Simulation summary

AlAgCl₄ (P4̄2c); HSE06; formation energy per atom -1.36 eV per atom
Fe₂PrSiC (Cmcm), no spin; PBE; formation energy per atom -0.38 eV per atom
ReFe₂CoN₄ (I4̄2m); r2SCAN; maximum on-site magnetic moment 3.30 Bohr magnetons; saturation magnetization 1.26 T; magnitude of the spin polarisation of the Fermi-level density of states 100 %; ferromagnetic stabilization energy relative to the lowest competing magnetic order 16 meV per magnetic atom
Ta₂O₅ (I4̄m2); HSE06; calculated smallest direct band-gap energy E_g,dir 2.06 eV [expt.: Ta2O5 (Amm2): band gap 4.0 eV (powder, diffuse reflectance)]
SnNiNa (P2₁/c); r2SCAN; formation energy per atom -0.01 eV per atom
VTcF6 (R-3); HSE06; formation energy per atom -2.77 eV per atom
K2LiVBr6 (C2/m); r2SCAN+rVV10 (remark: the magnetic order is undecided); net magnetization 0.00 μB/atom
AcMnGe (P4/nmm); r2SCAN, by a search for non-collinear orders; total magnetic moment allowing for noncollinear order 0.00 μB per formula unit